DFT (PBEsol) gives a (311)-oriented surface of o-Ni4B3 (spin polarization neglected) a surface energy per unit area of 2.6 J/m^2.
r2SCAN+U predicts that Ca2VO4 (P2_1/c) has a modulus of rigidity (G) of 35 GPa and a Young modulus of 93 GPa.
r2SCAN meta-GGA predicts that A15 Mo3Si (Pm-3n) has a magnetization M of 0.0 μ_B/atom.
r2SCAN meta-GGA predicts that Pr3Sn (Pm-3m) has a mass density of 7.23 g/cc, an energy relative to competing phases of 26 meV atom⁻¹ and a total DOS at the Fermi energy of 1.24 per eV per atom.
r2SCAN meta-GGA gives AgBe4Cd3Sn8P16 (I-4) a modulus of rigidity (G) of 35 GPa and a Young modulus of 91 GPa.
r2SCAN meta-GGA gives Nb2Co4P3 (P-62m) a modulus of rigidity (G) of 124 GPa and a Young modulus of 317 GPa.
r2SCAN meta-GGA predicts that a (11-22)-oriented surface of LaAlTeO6 (P312) has a surface energy per unit area of 1.2 J/m^2.
r2SCAN meta-GGA predicts that MgZrBi (P4/nmm) has a mass density of 7.50 g/cc, an energy relative to competing phases of 230 meV atom⁻¹, a crystal binding energy relative to isolated atoms of 3.44 eV/atom and a total DOS at the Fermi energy of 0.56 per eV per atom.
r2SCAN meta-GGA gives Ba2ZnGe2OS6 (P-42_1m) an atomic volume of 25 Å^3/atom. In experiments on it, the volume is 24.96 Å³/atom (diffraction).
r2SCAN meta-GGA predicts that the (10-14) surface of CuGeAsTe (R3m) has a surface energy per unit area of 0.5 J/m^2.
the study of adsorption in HSE06 (starting from r2SCAN's structures) gives a (510)-oriented surface of Dy13Tl2 (C2/m) a HSE06-calculated hydrogen adsorption energy ΔE_H of -1.21 eV.
r2SCAN+rVV10 predicts that chalcopyrite ZnSiP2 has a heat of formation of -0.4 eV/atom. Experimentally, it has a formation enthalpy of -123.9 kJ/mol.
the study of doping limits (r2SCAN, against HSE06's band edges) gives In2Se2S (Cc) a p-type pinning level E_pin − E_VBM of 0.58 eV, an n-type Fermi-level pinning position below the conduction band edge of -0.55 eV and a larger of the n-type and p-type doping limits of 0.58 eV.
HSE06 hybrid DFT predicts that pyrochlore Ce2Nd2O7 (remark: 4f levels left out) has a calculated bandgap of 4.0 eV.
r2SCAN meta-GGA predicts that CaRu4Bi12 (Im-3) has a mass density of 10.65 g/cc, an energy relative to competing phases of 85 meV atom⁻¹, a crystal binding energy relative to isolated atoms of 3.24 eV/atom and a total DOS at the Fermi energy of 0.88 per eV per atom.
r2SCAN meta-GGA predicts that a (001)-oriented surface of InSb-IV (Cmcm) has a non-dissociative H2O adsorption energy with the r2SCAN functional of -0.35 eV.
r2SCAN+U predicts that La8Cu7NbO24 (Pm-3m) has a magnetization M of 0.0 μ_B/atom.
r2SCAN meta-GGA predicts that a dilute F solute in TiMoC2 (R-3m) has a C-site substitutional solution enthalpy of F of -3.91 eV, a ΔH_sol(F on C site) at saturation of 0.38 eV and a ΔV per F-for-C substitution of 6.6 Å^3.
r2SCAN+rVV10 gives Zr6FeAl2 (P-62m) an incompressibility of 103 GPa.
r2SCAN meta-GGA gives MnCo2Ni8 (C2/m) a modulus of rigidity (G) of 101 GPa and a Young modulus of 260 GPa.
r2SCAN+rVV10 predicts that a (110)-oriented surface of MgSnP2 (I-42d) has an IP of 5.7 eV.
r2SCAN meta-GGA predicts that UPt3B (P4mm) (remark: the magnetic order is undecided) has a magnetization M of 0.5 μ_B/atom.
HSE06 hybrid DFT predicts that chalcopyrite AgAlSe2 (I-42d) has a minimum anti-site pair energy of 1.85 eV.
r2SCAN+rVV10 gives ordered Mg0.25Hg0.25Zn0.5S (I-42m) a mass density of 4.67 g/cc, an energy relative to competing phases of 41 meV atom⁻¹ and a crystal binding energy relative to isolated atoms of 3.21 eV/atom.